Calculations on tetragonal HfO₄V (No. 115) with PBEsol yield a lowest zone-center optical phonon frequency (negative if imaginary) of -153.4 cm-1.

With HSE06, we obtain for a sheet of ScSbSeTe2 (remark: doubtful) an ionization potential of 5.36 eV.

With PBE, we obtain for orthorhombic NiRb₂Te₂ (No. 71) (uniaxial [010] strain of +2%, laterally clamped) a theoretical lowest direct band-gap energy E_dir of 0.627 eV.

Calculations on a two-dimensional (2D) nanosheet of AsClFe₂ (uniaxial strain εxx = -0.8%, x ∥ shortest lattice vector) with PBE yield a DOS near EF (about ±0.2 eV) of 0.459 states/eV per atom, a spin polarisation of the electronic states near the Fermi level of 34.51 % and a largest local magnetic moment (spin contribution) of 2.316 μ_B.

Calculations on B2 MnPd with r²SCAN (remark: not the ground state; doubtful) yield an average vF of 5.435 10⁵ m/s.

Calculations on a two-dimensional (2D) nanosheet of Br₂Cd (in the unit cell of HgBr₂) with r²SCAN yield an ionization potential of 7.58 eV.

With MACE-MPA-0+D3(BJ) (machine-learned potential), we obtain for hexagonal Gd₂O₃ (No. 164) (uniaxially strained by -3% along [112̄0]) a strain energy of 3.099 meV atom⁻¹ and a uniaxial stress σ (positive in tension) of -2.276 GPa.

Calculations on Pb4SSeTe2 (Pmm2) (+1.6% biaxial strain in the (001) plane, other dimensions held) with r²SCAN yield an orientationally averaged effective hole mass (harmonic average) of 0.145 m_e.

Calculations on cubic NiPt (No. 221) with PET-OMat-S (machine-learned potential) yield an atomic volume of 13.3 Å³/atom.

Calculations on cubic OSZr with PBEsol (remark: without LO-TO splitting) yield a highest-frequency Γ mode without LO–TO splitting of 584 cm-1.

Calculations on ZrTaSi4 (F222) with PET-OMat-S (machine-learned potential) (remark: without LO-TO splitting) yield a highest-frequency Γ mode without LO–TO splitting of 398 cm-1.

Calculations on trigonal Ce₂O₃Y (No. 164) with MS2 (remark: doubtful: it includes the strain energy of another functional's geometry) yield an E_form of -2.92 eV/atom.

With PBEsol, we obtain for SrGeCO (P3m1) an E_form of 0.14 eV/atom.

With PET-OMat-S (machine-learned potential), we obtain for a two-dimensional (2D) nanosheet of GaSe a mean in-plane stiffness (2D Young's modulus) of 58.92 N/m.

With LDA, we obtain for tetragonal CNV₂ (No. 123) a DOS near EF (about ±0.2 eV) of 0.615 states/eV per atom and an average vF of 4.773 10⁵ m/s.

With HSE06@PBE, we obtain for Al3AsSb2 (P-4m2) (+2.25% uniaxial strain along [001]) a theoretical lowest direct band-gap energy E_dir of 1.337 eV.

With PBE, we obtain for tetragonal O₉Pb₃Ti₂Zr (No. 99) ((100) plane strained biaxially by +2.4%, remaining dimensions unchanged) a strain energy of 7.388 meV atom⁻¹ and an average of the two in-plane principal stresses (tension taken as positive) of 3.185 GPa.

Calculations on orthorhombic Ca₂O₄Pb (No. 55) with LDA yield a theoretical electronic band gap of 1.50 eV. Measurements on it find a band gap of 2.94 eV (orthorhombic, powder).

With PBEsol, we obtain for a two-dimensional (2D) nanosheet of PtSTe an average distance from each atom to its closest neighbor of 2.513 Å and a mean bond length between the Pt site and its 6 nearest neighbours of 2.565 Å.

Calculations on a two-dimensional (2D) nanosheet of ordered TiSnS₃.₅Se₀.₅ (uniaxial strain εxx = +3.2%, x ∥ shortest lattice vector) with MS2 yield a work function φ of 6.19 eV.

With rev-vdW-DF2, we obtain for hexagonal BN (No. 187) (uniaxially strained by -1% along [112̄0]) a lowest zone-center optical phonon frequency (negative if imaginary) of 45.59 cm-1.

Calculations on orthorhombic Ga₃N₄Y (No. 65) (in the unit cell of YSc₃N₄) with HSE06 yield a theoretical electronic band gap of 0.00 eV.

Calculations on ScInAl2N4 (P2/m) (+1.2% shear strain between [001] and [010]) with PET-OMAD-S (machine-learned potential) yield a strain energy of 0.732 meV atom⁻¹ and a shear stress of 1.917 GPa.

With PET-OMat-S (machine-learned potential), we obtain for a sheet of SnSe (-2% biaxial strain in its plane) a strain energy of 6.897 meV atom⁻¹ and a mean normal membrane stress (tension positive) of -1.241 N/m.

Calculations on Cu2NiSn (Amm2) (+1% biaxial strain in the (001) plane) with PBEsol yield a DOS near EF (about ±0.2 eV) of 0.432 states/eV per atom, a strain energy of 1.549 meV atom⁻¹ and an average of the two in-plane principal stresses (tension taken as positive) of 2.019 GPa.

Calculations on CaCu5-type LaNi₅ (at 16 GPa) with PBEsol yield an a of 4.776 Å, a cell length c of 3.825 Å, a ρ_calc of 9.503 g cm⁻³, an average distance from each atom to its closest neighbor of 2.424 Å, a shortest La–X distance (X in the first shell) of 2.757 Å and a longest La bond length in the first coordination shell of 3.059 Å. Experiment gives LaNi5 (CaCu5 type, P6/mmm) at ambient pressure a = 5.017, c = 3.977 Å (298 K). Experiment gives LaNi5 (P6/mmm) at ambient pressure a density of 8.3 g/cm³ (298 K, as-cast).

With PBEsol, we obtain for rhombohedral C₄Hf₃NSc₂ (No. 160) an atomic volume of 12.1 Å³/atom.

Calculations on orthorhombic Nb₂O₅ (No. 59) with PBEsol yield a ρ_calc of 4.547 g cm⁻³, an average distance from each atom to its closest neighbor of 1.862 Å, an a of 3.817 Å, a lattice constant b of 12.90 Å, a cell length c of 3.944 Å and a smallest separation between any niobium atom and another atom of 1.791 Å. Measurements on Nb2O5 (phase not stated) find a density of 4.548 g/cm³ (293 K).

Calculations on Li3As (P63/mmc) (on the lattice of Li3Sb) with LDA yield a K0 of 17 GPa.

With r²SCAN, we obtain for orthorhombic AgO₆Ti₂Y (No. 31) (remark: doubtful) an electron effective mass of 1.70 m_e.

With MACE-MPA-0 (machine-learned potential), we obtain for rhombohedral ordered In₀.₇₅Ga₀.₂₅As (No. 160) (biaxial ε∥ = +0.8%, (0001) plane) a strain energy of 1.169 meV atom⁻¹ and an average of the two in-plane principal stresses (tension taken as positive) of 0.819 GPa.

Calculations on orthorhombic CdO₆Sr₂W (No. 59) with r²SCAN yield an E_form of -2.57 eV/atom.